Calculated properties

Calculations on yttrium orthoaluminate (YAlO₃) (R3̄c, No. 167) with r2SCAN yield a calculated smallest valence-to-conduction band gap at the same k-point of 5.780 eV.
Calculations on Ni4TiSiO8 (F-43m) (on the lattice of Ni4TiGeO8) with RPBE yield a max. atomic spin moment m_s of 1.567 Bohr magnetons.
With PBE, we obtain for InAg₇O₄ (C2/m, No. 12) (at 20 GPa) (remark: doubtful) a d_min(In–first shell) of 2.186 Å and a maximum distance from In to its first-shell neighbors of 2.186 Å.
With PBE, we obtain for strontium aluminum niobate (Sr₂AlNbO₆) (P4/mmm, No. 123) (remark: without LO-TO splitting) a top zone-centre optical mode of 733 cm^-1.
Calculations on ordered Si₀.₅Ge₀.₅ (P6̄m2, No. 187) (-1.5% biaxial strain in the (10-10) plane, other dimensions held) with MS2 yield a calculated smallest valence-to-conduction band gap at the same k-point of 0.952 eV.
With PBEsol, we obtain for alpha-sodium aluminate (R3̄m, No. 166) (+2.4% biaxial strain in the (0001) plane, other dimensions held) (remark: doubtful) a hole effective mass (harmonic mean over directions) of 2.126 mₑ.
With r2SCAN, we obtain for SnSi₅ (P3m1, No. 156) an a-axis lattice constant of 3.975 Å, a length of lattice vector c of 9.784 Å, a density ρ of 3.214 g/cm^3 and a nearest-neighbor distance averaged over all atoms of 2.386 Å.
With PBE, we obtain for TaMo₂ (I4/mmm, No. 139) a formation energy of -0.2 eV per atom.
Calculations on Ga2PSb (P-4m2) (+1% biaxial strain in the (001) plane) with HSEsol yield a calculated band gap E_g of 0.8 eV.
Calculations on pyrochlore indium germanate with r2SCAN yield a calculated smallest valence-to-conduction band gap at the same k-point of 2.065 eV. Experimentally, In2Ge2O7 (C2/m) has a band gap of 4.43 eV.
With PBE, we obtain for YScGaN₃ (P3m1, No. 156) (-3% biaxial strain in the (0001) plane) an average volume per atom of 11 A^3/atom.
Calculations on vacancy-ordered double perovskite Cs2MoCl6 (Fm-3m) with LDA yield an average volume per atom of 27 A^3/atom. Experimentally, it has a volume of 29.58 Å³/atom (293 K, diffraction).